DFT results

PbGeSeTe (space group #160) | PBEsol | theoretical density: 7.400 g/cc | average nearest-neighbor distance: 2.912 Å | lattice parameter a: 4.226 Å | unit-cell edge length c: 21.17 Å | mean distance d_avg of the 3 nearest atoms from the Pb site: 2.947 Å
ZrTa2C3 (space group P-3m1) | r2SCAN | theoretical density: 11.56 g/cc | average nearest-neighbor distance: 2.254 Å | lattice parameter a: 3.207 Å | unit-cell edge length c: 15.78 Å | mean distance d_avg of the 6 nearest atoms from the Zr site: 2.327 Å
SiWO5 (space group #47), 8 GPa | r2SCAN | theoretical density: 6.188 g/cc | average nearest-neighbor distance: 1.791 Å | mean distance d_avg of the 5 nearest atoms from the Si site: 1.801 Å
Hg3S2Te (space group #5), P1 ordered phase, 13% dissimilar pairs | PBE+D3(BJ) | theoretical density: 8.312 g/cc | average nearest-neighbor distance: 2.488 Å | lattice parameter a: 7.455 Å | unit-cell parameter b: 4.371 Å | unit-cell edge length c: 19.46 Å | angle β between the conventional lattice vectors a and c: 90.60 °
K2SeO (space group #187) | PBE | theoretical density: 2.615 g/cc | average nearest-neighbor distance: 2.553 Å | lattice parameter a: 4.874 Å | unit-cell edge length c: 10.69 Å | mean distance d_avg of the 6 nearest atoms from the K site: 3.135 Å
ordered TiSe0.5Te1.5 (space group #11) | r2SCAN+D3(BJ) | theoretical density: 5.860 g/cc | average nearest-neighbor distance: 2.688 Å | lattice parameter a: 6.441 Å | unit-cell parameter b: 3.698 Å | unit-cell edge length c: 13.44 Å | angle β between the conventional lattice vectors a and c: 99.29 °
In4AlSb5 (space group R3m) | PBEsol | theoretical density: 5.420 g/cc | average nearest-neighbor distance: 2.773 Å | lattice parameter a: 4.564 Å | unit-cell edge length c: 55.80 Å | mean distance d_avg of the 4 nearest atoms from the Sb site: 2.794 Å
ordered Hf0.375Ti0.625N (space group #115) | PBE | theoretical density: 8.772 g/cc | average nearest-neighbor distance: 2.154 Å | lattice parameter a: 4.383 Å | unit-cell edge length c: 8.740 Å
Y2Zr3Al3 (space group #38) | PBE | theoretical density: 4.902 g/cc | average nearest-neighbor distance: 2.955 Å | lattice parameter a: 5.003 Å | unit-cell parameter b: 6.522 Å | unit-cell edge length c: 11.05 Å | mean distance d_avg of the 12 nearest atoms from the Y site: 3.222 Å
NiCuAl2 (space group #123) | PBEsol | theoretical density: 5.971 g/cc | average nearest-neighbor distance: 2.515 Å | lattice parameter a: 4.103 Å | unit-cell edge length c: 2.910 Å | mean distance d_avg of the 8 nearest atoms from the Ni site: 2.515 Å
hexagonal TaB2 | PBEsol | theoretical density: 12.42 g/cc | average nearest-neighbor distance: 1.995 Å | lattice parameter a: 3.085 Å | unit-cell edge length c: 3.286 Å | mean distance d_avg of the 12 nearest atoms from the Ta site: 2.423 Å [experiment: density 12.6 g/cm³ (AlB2 type, X-ray), a = 3.098, c = 3.227 Å]
Sn2GeSi3P8 (space group Pm) | PBEsol | theoretical density: 3.215 g/cc | average nearest-neighbor distance: 2.285 Å | lattice parameter a: 10.05 Å | unit-cell parameter b: 3.669 Å | unit-cell edge length c: 10.16 Å | angle β between the conventional lattice vectors a and c: 117.7 °
InAuSb2 (space group #12) | PBE | theoretical density: 9.046 g/cc | average nearest-neighbor distance: 2.862 Å | lattice parameter a: 6.683 Å | unit-cell parameter b: 5.367 Å | unit-cell edge length c: 6.451 Å | angle β between the conventional lattice vectors a and c: 118.2 °
SbGa2AlN4 (space group Pm) | LDA | theoretical density: 5.873 g/cc | average nearest-neighbor distance: 1.932 Å | lattice parameter a: 5.444 Å | unit-cell parameter b: 3.155 Å | unit-cell edge length c: 5.683 Å | angle β between the conventional lattice vectors a and c: 94.45 °
simple cubic Bi | PBEsol | theoretical density: 10.36 g/cc | average nearest-neighbor distance: 3.224 Å | lattice parameter a: 3.224 Å | mean distance d_avg of the 6 nearest atoms from the Bi site: 3.224 Å [experiment: Bi (α, R-3m): density 9790 kg/m³ (293 K)]
CuAu-ordered Ga0.5In0.5P (space group #115) | PBE | theoretical density: 4.346 g/cc | average nearest-neighbor distance: 2.450 Å | lattice parameter a: 4.041 Å | unit-cell edge length c: 5.767 Å | mean distance d_avg of the 4 nearest atoms from the In site: 2.554 Å
AgLi5AlSn (space group #160) | PBEsol | theoretical density: 3.568 g/cc | average nearest-neighbor distance: 2.734 Å | lattice parameter a: 4.562 Å | mean first-shell distance ⟨R⟩ for the Li site: 2.932 Å
Pb5GeSi2 (space group #8) | r2SCAN | theoretical density: 7.273 g/cc | average nearest-neighbor distance: 2.734 Å | lattice parameter a: 15.18 Å | unit-cell parameter b: 4.489 Å | unit-cell edge length c: 7.913 Å | angle β between the conventional lattice vectors a and c: 99.44 °
Fe4SbP (space group P4mm) | PBE | theoretical density: 7.711 g/cc | average nearest-neighbor distance: 2.346 Å | lattice parameter a: 3.679 Å | unit-cell edge length c: 11.97 Å | mean distance d_avg of the 9 nearest atoms from the Sb site: 2.608 Å
PbSnS2 (space group #166) | PBEsol | theoretical density: 6.587 g/cc | average nearest-neighbor distance: 2.891 Å | lattice parameter a: 4.110 Å | unit-cell edge length c: 20.16 Å | mean distance d_avg of the 6 nearest atoms from the S site: 2.908 Å [experiment: PbSnS2 (teallite, Pnma): density 6.567 g/cm³ (calculated from X-ray cell)]
LiCl (space group #216) | PBE | theoretical density: 1.673 g/cc | average nearest-neighbor distance: 2.391 Å | lattice parameter a: 5.522 Å | shortest interatomic distance involving Li: 2.391 Å [experiment: LiCl (Fm-3m): density 2.07 g/cm³ (theoretical density)]
Nb2PtNiSi2 (space group #11) | PBEsol | theoretical density: 9.743 g/cc | average nearest-neighbor distance: 2.411 Å | lattice parameter a: 6.300 Å | unit-cell parameter b: 3.738 Å | unit-cell edge length c: 7.179 Å | angle β between the conventional lattice vectors a and c: 91.75 °
ordered Cd0.5Hg0.5Se (space group #156) | PBEsol | theoretical density: 6.835 g/cc | average nearest-neighbor distance: 2.645 Å | lattice parameter a: 4.327 Å | unit-cell edge length c: 7.057 Å | mean distance d_avg of the 4 nearest atoms from the Hg site: 2.655 Å
ZnMnSb2 (space group #129) | PBEsol (remark: not the ground state) | theoretical density: 7.360 g/cc | average nearest-neighbor distance: 2.734 Å | lattice parameter a: 4.147 Å | unit-cell edge length c: 9.545 Å | mean distance d_avg of the 12 nearest atoms from the Zn site: 3.086 Å
YH3 (space group Pm-3m) | PBE | theoretical density: 1.994 g/cc | average nearest-neighbor distance: 2.123 Å | lattice parameter a: 4.246 Å | mean distance d_avg of the 2 nearest atoms from the H site: 2.123 Å [experiment: YH3 (hexagonal, P-3c1): density 3.946 g/cm³]
matlockite-type BaFCl (space group #129) | PBE | theoretical density: 4.440 g/cc | average nearest-neighbor distance: 2.861 Å | lattice parameter a: 4.427 Å | unit-cell edge length c: 7.320 Å | mean distance d_avg of the 9 nearest atoms from the Cl site: 3.345 Å [experiment: density 4.51 g/cm³ (tetragonal, 291 K), a = 4.38, c = 7.23 Å (E01 type, X-ray diffraction)]
AlBr3 (space group #148) | rev-vdW-DF2 | theoretical density: 4.104 g/cc | average nearest-neighbor distance: 2.515 Å | lattice parameter a: 6.347 Å | unit-cell edge length c: 18.56 Å | mean distance d_avg of the 6 nearest atoms from the Al site: 2.516 Å [experiment: AlBr3 (monoclinic, P21/c): density 3.2 g/cm³ (298 K)]
CrSO6 (space group P4mm) | PBEsol | theoretical density: 2.889 g/cc | average nearest-neighbor distance: 1.556 Å | lattice parameter a: 4.645 Å | unit-cell edge length c: 4.797 Å | mean distance d_avg of the 6 nearest atoms from the S site: 1.867 Å
ordered HfGe0.5Sn0.5 (space group #160) | PBEsol | theoretical density: 10.44 g/cc | average nearest-neighbor distance: 2.754 Å | lattice parameter a: 3.594 Å | unit-cell edge length c: 23.38 Å | mean distance d_avg of the 4 nearest atoms from the Hf site: 2.902 Å
NiFe (space group #221) | PBEsol | theoretical density: 8.625 g/cc | average nearest-neighbor distance: 2.429 Å | lattice parameter a: 2.804 Å | mean distance d_avg of the 8 nearest atoms from the Ni site: 2.429 Å [experiment: NiFe (tetrataenite, P4/mmm): density 8.275 g/cm³ (calculated from cell)]
CaPd2As2 (space group #139) | PBE | theoretical density: 6.868 g/cc | average nearest-neighbor distance: 2.681 Å | lattice parameter a: 4.357 Å | unit-cell edge length c: 10.26 Å | mean distance d_avg of the 16 nearest atoms from the Ca site: 3.344 Å [experiment: a = 4.282, c = 10.088 Å (ThCr2Si2-type, collapsed tetragonal, powder XRD)]
ordered Zr0.5Hf0.5N (space group #187) | PBE | theoretical density: 10.38 g/cc | average nearest-neighbor distance: 2.278 Å | lattice parameter a: 3.171 Å | unit-cell edge length c: 5.469 Å | mean distance d_avg of the 6 nearest atoms from the Hf site: 2.272 Å